Simulation summary

[TPSSh] CO2 (carbon dioxide) in Pnma, #62, under 1 GPa: computed smallest valence-to-conduction band gap at the same k-point = 8.178 eV
[GGA-PBEsol] GaB4As3PSb in P1, #1, (100) plane strained biaxially by +1%: computed smallest valence-to-conduction band gap at the same k-point = 1.694 eV
[M08-SO] GaAlPAs in Pmm2, #25, under 3 GPa: computed smallest valence-to-conduction band gap at the same k-point = 3.892 eV
[HSE] Hg4As3P5 in P1, #1: computed smallest valence-to-conduction band gap at the same k-point = 1.566 eV
[TPSSh] Ta2O5 in C2/m, at 6 GPa: computed smallest valence-to-conduction band gap at the same k-point = 3.069 eV, median of the energy distribution of optical transitions = 8.101 eV [observed: Ta2O5 (Amm2) at ambient pressure: band gap = 4.0 eV (powder, diffuse reflectance)]
[DD-PBE0] Sc2O3 (scandium sesquioxide) in C2/m, #12, shear strain of +3.6% between the [001] and [010] directions: computed smallest valence-to-conduction band gap at the same k-point = 6.068 eV [observed: unstrained Sc2O3 (cubic, Ia-3): band gap = 6.0 eV]
[HSE06+D3] CS2 (carbon bisulfide) in P4_2/mnm, #136, (001) plane strained biaxially by +1.5%: computed smallest valence-to-conduction band gap at the same k-point = 4.136 eV
[HSE] Cd3WN4 in I-42m, #121: computed smallest valence-to-conduction band gap at the same k-point = 2.958 eV